orthorhombic Cd₂SnO₄, sheared by +3.6% between the [001] and [010] axes / CHGNet 0.3.0+D3(BJ) (machine-learned potential) / lowest optical phonon frequency at Γ (imaginary shown as negative): 58.17 cm-1
L12 TiPd₃, biaxial ε_∥ = +0.75%, (111) plane / MEAM (force field) / lowest optical phonon frequency at Γ (imaginary shown as negative): 129.1 cm-1
ordered KTaSe₀.₅S₁.₅ (space group P3m1) / r2SCAN / lowest optical phonon frequency at Γ (imaginary shown as negative): 39.84 cm-1
ordered AgBSe₀.₅Te₁.₅ (space group C2) / r2SCAN / lowest optical phonon frequency at Γ (imaginary shown as negative): 29.09 cm-1 / direction-averaged optical dielectric constant: 9.799 / directionally averaged long-wavelength refractive index: 3.130
Pt2Mo-type VNi₂, biaxial ε_∥ = -1.6%, (001) plane / r2SCAN / lowest optical phonon frequency at Γ (imaginary shown as negative): 199.8 cm-1
Tl₃VO₄ (space group Imm2), +0.75% [100] uniaxial strain / PBEsol / lowest optical phonon frequency at Γ (imaginary shown as negative): 21.57 cm-1 / direction-averaged optical dielectric constant: 5.822 / directionally averaged long-wavelength refractive index: 2.413
beta-WB (space group Cmcm), +2.4% [010] uniaxial strain / HISS / lowest optical phonon frequency at Γ (imaginary shown as negative): 147.3 cm-1
Ba₂SrSO₆ (space group Fm3̄m) / LDA / lowest optical phonon frequency at Γ (imaginary shown as negative): 119.8 cm-1
ScPS (space group P4/nmm) / LDA (remark: doubtful) / lowest optical phonon frequency at Γ (imaginary shown as negative): -205.5 cm-1
K₂SrTa₂O₇ (space group I4/mmm), at 6 GPa / PBEsol / lowest optical phonon frequency at Γ (imaginary shown as negative): 68.63 cm-1 / direction-averaged optical dielectric constant: 4.234 / directionally averaged long-wavelength refractive index: 2.058 / n_e − n_o: -0.118
YCoSi (space group P4/nmm) / HSE06 (remark: doubtful: it relaxed to a cell whose proportions differ from the given one's by over 8%) / lowest optical phonon frequency at Γ (imaginary shown as negative): 137.7 cm-1
Sr₂ZnTe₂F₂ (space group P4̄m2) / r2SCAN / lowest optical phonon frequency at Γ (imaginary shown as negative): 64.20 cm-1 / direction-averaged optical dielectric constant: 5.146 / directionally averaged long-wavelength refractive index: 2.268
HfPd₆Cd (space group P4/mmm) / PBEsol / lowest optical phonon frequency at Γ (imaginary shown as negative): 93.37 cm-1
K₂ZrF₆ (space group P3̄1m) / r2SCAN / lowest optical phonon frequency at Γ (imaginary shown as negative): -37.82 cm-1 / direction-averaged optical dielectric constant: 1.962 / directionally averaged long-wavelength refractive index: 1.401 / n_e − n_o: -0.003; vs experiment: K2ZrF6 (monoclinic, C2/c): refractive index = 1.466 (at 589 nm)
LaAuO₂ (space group R3̄m), at 4 GPa / r2SCAN / lowest optical phonon frequency at Γ (imaginary shown as negative): 83.45 cm-1 / direction-averaged optical dielectric constant: 4.860 / directionally averaged long-wavelength refractive index: 2.204 / n_e − n_o: -0.042
Tl₂SnTe (space group I4̄2d), same cell size and shape as In₂SnTe / SevenNet-0 (machine-learned potential) / lowest optical phonon frequency at Γ (imaginary shown as negative): 19.99 cm-1
MgYIr₄ (space group F4̄3m) / PBEsol / lowest optical phonon frequency at Γ (imaginary shown as negative): 41.74 cm-1
ZrSnPtS6 (space group P3m1), +0.75% shear strain between [1-100] and [0001] / PET-OMAD-S+D3(BJ) (machine-learned potential) (remark: doubtful: it relaxed to a cell whose proportions differ from the given one's by over 8%) / lowest optical phonon frequency at Γ (imaginary shown as negative): 37.91 cm-1
Zr₂CuP (space group Amm2) / PET-OMat-S (machine-learned potential) / lowest optical phonon frequency at Γ (imaginary shown as negative): 136.4 cm-1
ScTaO₄ (space group C2/c), same cell size and shape as YTaO₄ / PBEsol / lowest optical phonon frequency at Γ (imaginary shown as negative): 69.83 cm-1 / direction-averaged optical dielectric constant: 5.362 / directionally averaged long-wavelength refractive index: 2.316
Au₅Ag (space group Cmmm), [010] axis strained by +1%, remaining dimensions unchanged / PBEsol / lowest optical phonon frequency at Γ (imaginary shown as negative): 63.56 cm-1
rutile SnO₂ / PBEsol / lowest optical phonon frequency at Γ (imaginary shown as negative): 102.7 cm-1 / average lattice thermal conductivity at 300 K: 37.15 W/m-K / phonon thermal conductivity perpendicular to the c-axis at 300 K: 30.95 W/m-K / c-axis κ_lat at 300 K: 49.53 W/m-K / average κ_L at 300 K (isotopically pure): 39.14 W/m-K; vs experiment: thermal conductivity = 0.302 W/(cm K) (ceramic, 310.5 K, 98 wt% SnO2, bulk density 6.56 g/cm3), thermal conductivity = 55 W/(m K) (rutile, in the basal plane), thermal conductivity = 98 W/(m K) (along c, 300 K)
AgInSn₂ (space group P4/mmm) / PET-OMat-S (machine-learned potential) / lowest optical phonon frequency at Γ (imaginary shown as negative): 42.22 cm-1
Mn3Si (space group Fm-3m), -1.2% uniaxial strain along [001] / r2SCAN (remark: doubtful) / lowest optical phonon frequency at Γ (imaginary shown as negative): 279.3 cm-1